Calculated properties

Zn2Pb2SSe3 in No. 160 by DFT-r2SCAN -> calculated smallest direct gap 1.339 eV
SnLi2MgSe4 in No. 82 by DFT-PBEsol -> calculated smallest direct gap 1.776 eV [experimental value: SnLi2MgSe4 (orthorhombic diamond-like, Pmn21): band gap = 2.62 eV (powder, 300 K, UV-vis-NIR diffuse reflectance)]
HfSn2F8 in No. 12 by evGW0@r2SCAN -> calculated smallest direct gap 6.841 eV
C10H8Br2Cl2N2Pd in No. 2 by TASK -> calculated smallest direct gap 2.671 eV
Ga2InBP4 in No. 160 by AM05 -> calculated smallest direct gap 0.344 eV
GaAl2Cu3Se6 in No. 5, using the Cu3Al2InSe6 cell parameters by HSE06+D3 -> calculated smallest direct gap 1.443 eV
Hg4Mg3Se7 in No. 160, 43% unlike-species pairs, R3m ordering by DFT-HSE06 -> calculated smallest direct gap 0.761 eV, energy relative to the R3m order with 14% unlike pairs 1.493 meV/atom
Mo3S5Se in R3, on the lattice of Sn3S5Se by GW (G₀W₀@r2SCAN) -> calculated smallest direct gap 1.165 eV
Na3PSe4 in No. 31 by PBEsol+D3(BJ) -> calculated smallest direct gap 1.932 eV
Zn6S2SeTe3 in P3m1 by DFT-PBEsol -> calculated smallest direct gap 0.302 eV
ScCuF4 in No. 215, at 4 gigapascals by DFT-HSE06 -> calculated smallest direct gap 3.320 eV
C22H24Se4 in No. 2 by r2SCAN+D3(BJ) -> calculated smallest direct gap 1.576 eV
Bi3Al2Ga in No. 156, using the GaAl2Sb3 cell parameters by HSE12 -> calculated smallest direct gap 0.404 eV
C22H18N4O6S2 in No. 14 by r2SCAN+D3(BJ) -> calculated smallest direct gap 1.570 eV
AlLaSiO in No. 186, at 5 gigapascals by DFT-r2SCAN -> calculated smallest direct gap 1.208 eV
CuLi2PS4 in No. 7 by DFT-HSE06 -> calculated smallest direct gap 3.312 eV
Nb2Te9 in No. 15 by HSE06+D3(BJ) -> calculated smallest direct gap 0.940 eV
Au2B2S2TeSe in No. 5 by DD-RSH-CAM+SOC -> calculated smallest direct gap 1.270 eV
ordered SrTe0.25Se0.75 in No. 123 by DFT-HSE06 -> calculated smallest direct gap 2.750 eV
Al2Ba2O5 in No. 123, using the Ba2Sc2O5 cell parameters by DFT-HSE06 -> calculated smallest direct gap 2.755 eV
ScNaTe2 in No. 166 by DFT-HSE06 -> calculated smallest direct gap 2.155 eV, hole mass (harmonic mean over directions) 0.293 m_e
Ga4SnS7 in No. 7, +1% isotropic strain within the (001) plane by DFT-HSE06 -> calculated smallest direct gap 3.345 eV [experimental value: unstrained Ga4SnS7 (Pc): band gap = 3.1 eV]
Ga2In2Te3Se3 in No. 8, using the In2Ga2Te3S3 cell parameters by GW (G₀W₀@r2SCAN) -> calculated smallest direct gap 1.233 eV
C3H5N3O8 in No. 36 by DFT (LDA) -> calculated smallest direct gap 3.554 eV
ordered HgSe0.8Te0.2 in No. 160, using the Cd5Se4Te cell parameters by PBEsol0 (remark: doubtful: the k-mesh, or the interpolation on it, may be too coarse) -> calculated smallest direct gap 0.245 eV
WMoO6 in P4/mmm, at 2.5 GPa by DFT-r2SCAN -> calculated smallest direct gap 0.582 eV
MgIn2SiO6 in R-3 by DFT-HSE06 -> calculated smallest direct gap 3.829 eV, hole mass (harmonic mean over directions) 1.947 m_e
Se in No. 15 by HSE06+D3(BJ) (remark: doubtful: the cell may not be fully relaxed) -> calculated smallest direct gap 1.831 eV [experimental value: Se (P3221): smallest direct gap = 1.95 eV (at an unstated temperature)]
hexagonal-diamond Ge by rSCAN (remark: doubtful: the gap is so narrow that the bands may be crossed or inverted) -> calculated smallest direct gap 0.070 eV
Ga3Cu3SiSe8 in No. 81 by LC-ωPBE -> calculated smallest direct gap 6.894 eV
corundum-type Mg4Ta2O9 in P-3c1, +3% biaxial strain in the (11-20) plane, other dimensions held by r2SCAN0 -> calculated smallest direct gap 6.983 eV
InTlNa2I4 in No. 74 by mTASK -> calculated smallest direct gap 4.732 eV